At the rev-vdW-DF2 level, PbHgS in #156 (at the lattice parameters of HgGeS) (remark: doubtful: the gap is so narrow that the bands may be crossed or inverted) shows a calculated E<sub>g</sub>^dir of 0.919 eV.

At the MN12-SX level, HfSe3 in Cmcm shows a calculated E<sub>g</sub>^dir of 1.387 eV.

According to LDA, H<sub>3</sub>Se<sub>2</sub> in #1 (P = 4 GPa) has a calculated E<sub>g</sub>^dir of 1.588 eV.

At the HSE06 level, Cu2InGaS4 in I-42m (at 4.5 GPa) shows a calculated E<sub>g</sub>^dir of 1.697 eV and a direction-averaged hole mass m<sub>h</sub> (harmonic mean) of 0.431 m₀.

At the MS2 level, h-BN (biaxially strained by -3% in the (0001) plane) shows a calculated E<sub>g</sub>^dir of 4.214 eV. In experiments on BN (hexagonal (h-BN), P63/mmc), the smallest direct gap is 6.45 eV (film, doped, 300 K, photocurrent excitation spectroscopy).

At the DD-r²SCANH level, CH<sub>4</sub>N<sub>2</sub>Se in #18 shows a calculated E<sub>g</sub>^dir of 5.816 eV.

At the LDA level, C<sub>4</sub>H<sub>8</sub>I<sub>4</sub>Sn in #114 (P = 1.5 GPa) shows a calculated E<sub>g</sub>^dir of 2.718 eV.

At the DD-RSH-CAM+SOC level, Pb<sub>4</sub>SbBr<sub>5</sub> in #12 (at the lattice parameters of Ba<sub>4</sub>SbBr<sub>5</sub>) shows a calculated E<sub>g</sub>^dir of 0.554 eV.

At the TASK level, B5PAs3Sb in R3m shows a calculated E<sub>g</sub>^dir of 1.827 eV.

At the TASK level, C<sub>2</sub>F<sub>6</sub>Hg<sub>2</sub>O<sub>6</sub>Se<sub>2</sub> in #2 (P = 1.5 GPa) shows a calculated E<sub>g</sub>^dir of 4.177 eV.

According to LAK, rhombohedral ordered In0.5Ga0.25Al0.25As in R3m, No. 160 has a calculated E<sub>g</sub>^dir of 0.781 eV.

According to HSE06, MgCaRb<sub>2</sub>Sb<sub>2</sub> in #115 (at the lattice parameters of Rb<sub>2</sub>CaMgBi<sub>2</sub>) has a calculated E<sub>g</sub>^dir of 1.644 eV, a Hill-averaged shear modulus G<sub>H</sub> of 10.91 GPa, a Young's modulus (Voigt–Reuss–Hill average) of 26.53 GPa, an elastic modulus C<sub>11</sub> of 38.25 GPa, an elastic modulus C<sub>12</sub> of 5.91 GPa and an elastic modulus C<sub>13</sub> of 8.65 GPa.

According to GW (G0W0 from HSE06), CdZrSi2O7 in C2 (-3% uniaxial strain along [100]) has a calculated E<sub>g</sub>^dir of 6.586 eV.

According to GW (G0W0 from r²SCAN), Ta<sub>2</sub>SrPb<sub>3</sub>Se<sub>9</sub> in #164 has a calculated E<sub>g</sub>^dir of 0.766 eV.

According to HSE06, LaAuO2 in Pnnm (+1% biaxial strain in the (010) plane) has a calculated E<sub>g</sub>^dir of 3.454 eV, a strain energy E<sub>s</sub> of 1.450 meV atom⁻¹ and a mean biaxial stress (tension positive) of 1.555 GPa.

According to GW (G0W0 from HSE06), CuNCO in #11 (biaxially strained by +1.5% in the (001) plane) has a calculated E<sub>g</sub>^dir of 5.434 eV.

At the HSE06+D3 level, tetradymite-type Bi<sub>2</sub>Se<sub>2</sub>Te shows a calculated E<sub>g</sub>^dir of 1.331 eV and a direction-averaged hole mass m<sub>h</sub> (harmonic mean) of 0.464 m₀. Experimentally, Bi2Se2Te (alloy, R-3m) has a band gap of 0.25 eV (ARPES at 10-80 K).

According to r²SCAN0, ZnCd<sub>3</sub>SeTe<sub>3</sub> in #156 has a calculated E<sub>g</sub>^dir of 2.214 eV.

At the GW (G0W0 from r²SCAN) level, Hf<sub>2</sub>Ca<sub>2</sub>S<sub>3</sub>O<sub>3</sub> in #42 (at the lattice parameters of Ca<sub>2</sub>Ti<sub>2</sub>S<sub>3</sub>O<sub>3</sub>) shows a calculated E<sub>g</sub>^dir of 3.596 eV.

At the DD-RSH-CAM level, C<sub>10</sub>H<sub>5</sub>FN<sub>2</sub> in #2 (P = 1.5 GPa) shows a calculated E<sub>g</sub>^dir of 4.202 eV.

According to evGW0@r²SCAN, GaInB<sub>2</sub>As<sub>4</sub> in #1 has a calculated E<sub>g</sub>^dir of 0.640 eV.

At the TM level, TaAlBa<sub>2</sub>O<sub>6</sub> in #225 shows a calculated E<sub>g</sub>^dir of 3.635 eV.

According to HSE06, Ga<sub>4</sub>InN<sub>5</sub> in #8 (P = 6 GPa) has a calculated E<sub>g</sub>^dir of 2.397 eV. In experiments on Ga4InN5 (alloy, P63mc), the band gap is 2.58 eV (film, 51 nm, band-edge photoluminescence peak).

At the r²SCAN0+SOC level, ZnRbP in #187 shows a calculated E<sub>g</sub>^dir of 2.289 eV.

At the HSE06 level, HfSn2ZrS8 in C2/m shows a calculated E<sub>g</sub>^dir of 1.238 eV.

At the mBJ level, zinc-blende GaSb shows a calculated E<sub>g</sub>^dir of 0.814 eV. In experiments on GaSb (F-43m), the band gap is 0.72 eV (zinc blende, 300 K, optical absorption).

At the LDA level, MgSr<sub>3</sub>O<sub>4</sub> in #221 shows a calculated E<sub>g</sub>^dir of 2.215 eV.

At the PBEsol level, SrCuSCl in P4/nmm shows a calculated E<sub>g</sub>^dir of 0.858 eV.

According to HSE06+D3(BJ), C<sub>4</sub>H<sub>4</sub>N<sub>6</sub>S<sub>2</sub> in #15 (P = 2 GPa) has a calculated E<sub>g</sub>^dir of 4.867 eV.

At the MN12-L level, Sc<sub>3</sub>BN<sub>4</sub> in #187 shows a calculated E<sub>g</sub>^dir of 0.848 eV.

According to r²SCAN+D3(BJ), Ta<sub>2</sub>WS<sub>2</sub>Se<sub>4</sub> in #8 (remark: doubtful: the gap is so narrow that the bands may be crossed or inverted) has a calculated E<sub>g</sub>^dir of 0.312 eV.

At the BEEF-vdW level, CuRbGe<sub>2</sub> in #131 shows a calculated E<sub>g</sub>^dir of 0.778 eV.